Simulation summary

With WC, we obtain for TiPtSi2 (P21/m, no. 11) (+2.25% (001) biaxial strain, out-of-plane dimension fixed) a calculated band-gap energy of 0.00 eV.

With PBE+D3(BJ), we obtain for MoAsBr (R3m, no. 160) (under an applied pressure of 2 GPa) (remark: without LO-TO splitting) an ω_max(Γ) of 312 cm⁻¹.

Calculations on BaPb3 (R-3m, no. 166) (+2% strain along the [0001] axis, no transverse cell relaxation) with PBE+D3(BJ) yield a DOS within ~0.4 eV of E_F of 0.491 states/eV per atom, an E_strain of 2.820 meV atom⁻¹ and a σ_uniaxial (tensile > 0) of 1.217 GPa.

With LAK, we obtain for CdMg6Se3Te4 (R3m, no. 160) a calculated band-gap energy of 2.01 eV.

Calculations on β-copper gallium oxide ((100) biaxial strain, ε = -1.5%) with HSE06 yield a calculated minimum direct band gap of 1.337 eV. Experimentally, CuGaO2 (Pna21) has an optical gap of 1.47 eV (at an unstated temperature, by diffuse reflectance, on a powder).

With PBEsol, we obtain for FeF2 (P42/mnm) (remark: not the ground state) a c lattice constant of 2.819 Å, a volumetric mass density of 4.428 g/cm^3, an average nearest-neighbor distance ⟨d_NN⟩ of 2.015 Å, a minimum distance from Fe to its nearest neighbors of 2.015 Å and a distance from Fe to its farthest first-shell neighbor of 2.072 Å. In experiments on it, a = 4.696, c = 3.308 Å (rutile, single crystal, 298 K, single-crystal X-ray diffraction) and the density is 4.28 g/cm³ (rutile).

With PBE, we obtain for ScVC2 (R-3m, no. 166) a DOS within ~0.2 eV of E_F of 0.219 states/eV per atom and an avg. Fermi velocity v_F of 4.064 10⁵ m/s.

With PBE, we obtain for Sc2AlBiO6 (R3, no. 146) a directionally averaged hole effective mass (harmonic mean) of 2.721 m_0.

Calculations on Fe4Pd (I4/mmm, no. 139) with PBEsol yield a net magnetic moment μ of 2.23 μB/atom.

With PBE, we obtain for ordered In0.5Ga1.5O3 (R-3, no. 148) (R-3 ordering, 50% unlike pairs) (remark: doubtful: it includes the strain energy of another functional's geometry) a formation energy per atom of -1.70 eV/atom.

With PET-MAD-S 1.6 (machine-learned potential), we obtain for Ti2CN (P-3m1, no. 164) a lowest ω_opt(Γ) (< 0 if imaginary) of 233.2 cm⁻¹.

With rVV10, we obtain for In2GaYN4 (Pm, no. 6) (remark: doubtful: it includes the strain energy of another functional's geometry) a formation energy per atom of -0.46 eV/atom.

Calculations on RuCuAl4 (P4/nmm, no. 129) ((001) biaxial strain, ε = +2%) with PET-OMat-S (machine-learned potential) yield an E_strain of 5.105 meV atom⁻¹ and a mean in-plane normal stress in the tension-positive convention of 2.519 GPa.

Calculations on HfZrMo2N4 (Pmm2, no. 25) ((001) biaxial strain, ε = +2%) with SevenNet-0 (machine-learned potential) yield a V/N of 11.3 Å³ per atom.

Calculations on a sheet of Ti2SSe3 (-1.5% uniaxial strain in its plane, at right angles to a shortest lattice vector) with LDA yield a unit-cell parameter a of 3.402 Å, a b-axis lattice constant of 5.812 Å, an average nearest-neighbor distance ⟨d_NN⟩ of 2.435 Å, a thickness between the outermost atoms of 3.152 Å, a minimum distance from Se to its nearest neighbors of 2.496 Å and a distance from Se to its farthest first-shell neighbor of 2.535 Å.

Calculations on Cd2SnMgO4 (Pmm2, no. 25) with MACE-MPA-0+D3(BJ) (machine-learned potential) yield a V/N of 15.8 Å³ per atom.